Calculations on tetra-auricupride (CuAu) with the RPA on the bulk modulus (on r2SCAN's orbitals) yield a bulk modulus by the RPA of 158.2 GPa. Experiment gives CuAu (alloy, Fm-3m) a bulk modulus of 163 GPa ((C11+2C12)/3 from measured elastic constants).